DFT results

- Ca4GdO(BO3)3 (Cm): r2SCAN+D3 (remark: in its own antiferromagnetic order) magnetization M 0.0 μB/atom
- c-BAs: PET-OMAD, harmonic, on a structure that the potential relaxed and DFT didn't (remark: without LO-TO splitting) ω_max(Γ) 688 1/cm [experimental value: highest zone-centre phonon 697.7 cm⁻¹ (zinc blende, single crystal, Raman spectroscopy)]
- ZnIn2Te4 (I-4): LDA E_form -0.3 eV atom⁻¹
- perite (PbBiO2Cl): r2SCAN E_coh 3.82 eV atom⁻¹
- alpha-K2Hg3Sn2S8: BEEF-vdW E_form -0.5 eV atom⁻¹
- NaLiHSiB3O8 (#14): r2SCAN+D4 B0 59 GPa
- La3CuO2S3 (#62): MS2 average volume per atom 19 A^3/atom [experimental value: volume 19.20 Å³/atom (diffraction)]
- Na5Al3F14 (P4/mnc): PBEsol E_form -3.2 eV atom⁻¹ [experimental value: formation enthalpy -7581.4 kJ/mol (chiolite, single crystal, 298.15 K, solid-electrolyte emf)]
- L12 TaRh3: BEEF-vdW unit-cell parameter a 3.907 Å [experimental value: a = 3.86 Å]
- tetragonal BaMoO4: LDA highest zone-center phonon frequency with LO-TO splitting 915 1/cm
- Os (#194): vdW-DF2 B0 322 GPa [experimental value: bulk modulus 373 GPa (hcp)]
- paramelaconite (Cu4O3): B3LYP average volume per atom 12 A^3/atom [experimental value: volume 12.09 Å³/atom (diffraction)]
- RbOs2O6 (#227): rVV10 magnetization M 0.0 μB/atom
- CsCl-type LuIr: rev-vdW-DF2 average volume per atom 19 A^3/atom [experimental value: volume 18.50 Å³/atom (diffraction)]
- D03 Fe3Ga (#225): LDA average volume per atom 11 A^3/atom [experimental value: Fe3Ga (Pm-3m): volume 12.45 Å³/atom (diffraction)]
- FeB-type TiSi (#62): BEEF-vdW average volume per atom 15 A^3/atom
- monoclinic HfO2 (P21/c): B3LYP computed minimum direct energy gap 6.09 eV [experimental value: smallest direct gap 5.61 eV (monoclinic, powder, 300 K, diffuse reflectance)]
- rock-salt LaSb: r2SCAN+rVV10 E_form -1.5 eV atom⁻¹ [experimental value: formation enthalpy -1.54 eV/atom (NaCl type)]
- YFe3 (R-3m): PBEsol E_form 0.0 eV atom⁻¹
- GdFeO3 (Pnma): r2SCAN+rVV10 (remark: the highest polar mode's) transverse optical phonon frequency at the Γ point 542 1/cm
- NdGaO3 (#62): revPBE+D3 E_form -2.6 eV atom⁻¹
- CsBiGeS4 (#14): rev-vdW-DF2 average volume per atom 28 A^3/atom [experimental value: volume 28.72 Å³/atom (153 K, diffraction)]
- Ba2In2Se5 (#61): HSEsol computed minimum direct energy gap 2.33 eV
- MgGa2S4 (C2/c), on the r2SCAN+D4 structure: r2SCAN (remark: of the electrons alone, at long wavelengths) index of refraction (n) 2.28, refractive index anisotropy (Δn) 0.0672